MACE-MPA-0 (machine-learned potential) gives Pd3In2CuSn2 (space group #25) (remark: doubtful: it relaxed to a cell whose proportions differ from the given one's by over 8%) a mean atomic volume of 20 Å3/atom.
Stillinger-Weber (force field) gives HgZn2S3 (space group #156) (+1% biaxial strain in the (0001) plane) a mean atomic volume of 22 Å3/atom.
rev-vdW-DF2 gives MoTaTe4 (space group #187) a mean atomic volume of 26 Å3/atom.
Tersoff (force field) gives Ge5Si7 (space group #156) (+2% uniaxial strain along [1-100]) a mean atomic volume of 21 Å3/atom.
PET-OMat-S (machine-learned potential) gives AuCrTe2 (space group P-3m1) a mean atomic volume of 24 Å3/atom.
RPBE predicts that ScAlO3 (space group R3c) has a mean atomic volume of 10 Å3/atom. Measurements on ScAlO3 (Pnma) find a volume of 9.30 Å³/atom (293 K, diffraction).
PET-MAD-S 1.6 (machine-learned potential) gives PbSi3C2Ge2 (space group #156) a mean atomic volume of 16 Å3/atom.
DFT (PBE) gives Si2CGe (space group #8) (-3.6% biaxial strain in the (010) plane) a mean atomic volume of 15 Å3/atom.
MACE-MPA-0 (machine-learned potential) gives Cu7MnAs4 (space group P-42m) (at 1 GPa) a mean atomic volume of 16 Å3/atom.
PBE+D3(BJ) gives α-Mg3Bi2 (space group #164) a mean atomic volume of 27 Å3/atom.
MACE-MPA-0 (machine-learned potential) predicts that PtNi3 (space group Cmmm) has a mean atomic volume of 12 Å3/atom.
DFT (PBE) gives τ-boride Ti2Co21B6 a mean atomic volume of 10 Å3/atom.
CHGNet 0.3.0 (machine-learned potential) predicts that NiS (space group #225) (-0.5% biaxial strain in the (001) plane) has a mean atomic volume of 13 Å3/atom. Measurements on unstrained NiS (R3m) find a volume of 14.02 Å³/atom (diffraction).
DFT (PBEsol) predicts that NaTaS3 (space group R3c) has a mean atomic volume of 21 Å3/atom.
PET-OMAD-S (machine-learned potential) predicts that Cs3AuTe (space group #194) has a mean atomic volume of 61 Å3/atom.
PET-MAD-S 1.6 (machine-learned potential) predicts that NaMo6Se8 (space group R-3) has a mean atomic volume of 21 Å3/atom. Measurements on it find a volume of 20.66 Å³/atom (300 K, diffraction).